DFT results

Formula & Symmetry & System & Functional & Remark & Mean atomic volume [Å³ per atom] & experiment \\
\hline
NaSbF₄ & R3̄m & - & PET-MAD-S 1.6 (machine-learned potential) & - & 14.1 & NaSbF4 (P21/c): volume = 15.89 Å³/atom (diffraction) \\
cubic NiO & - & - & PBE+U & not the ground state & 9.6 & volume = 9.11 Å³/atom (diffraction) \\
Al₂PSb & P3m1 & uniaxial strain ∥ [112̄0]: -3% & PBE+D4 & - & 24.0 & - \\
zincblende TaN & F4̄3m & - & PBEsol & - & 13.1 & TaN (P6/mmm): volume = 11.31 Å³/atom (diffraction) \\
ZrHfSe₄ & C2/m & +0.5% equibiaxial strain in (100) & rev-vdW-DF2 & - & 25.6 & - \\
V₂ZrSrO₈ & C2/m & - & PBE+U & - & 16.2 & - \\
In₅P₃As₂ & R3m & +2.4% equibiaxial strain in (0001) & PBEsol & - & 27.4 & - \\
WMoO6 & P21 & - & PBEsol & - & 13.8 & - \\